Ag2CuAl9 (space group P-3m1); WC; volume 16 Å3/atom
YAlN2 (space group P3m1), -1% biaxial strain in the (10-10) plane; GGA-PBEsol; computed VBM–CBM gap 1.8 eV
CuAl2-type Zr2Ni, +1.5% uniaxial strain along [110]; AM05; computed VBM–CBM gap 0.0 eV; vs measured: unstrained Zr2Ni (I4/mcm): band gap = 0 eV (a metal, no gap)
V3PtN (space group Pm-3m); PET-OMAD-S (machine-learned potential); polycrystalline longitudinal sound velocity 5.975 km s⁻¹; polycrystalline transverse sound velocity 2.930 km s⁻¹; θD^el 431.2 K
Nb2PtNi (space group Cmmm); HSE; computed VBM–CBM gap 0.0 eV
CsRbK2Au2Sb2 (space group Pm); r²SCAN; crystallographic density Dx 5.180 g/cm3; mean nearest-neighbour distance 3.120 angstrom; lattice parameter a 6.565 angstrom; b 6.914 angstrom; c lattice constant 6.971 angstrom; β (conventional cell) 108.9 deg
KTlSn2Br6 (space group R3); HSE; computed VBM–CBM gap 3.0 eV
YZrF6 (space group Fm-3m); DFT-LDA; volume 18 Å3/atom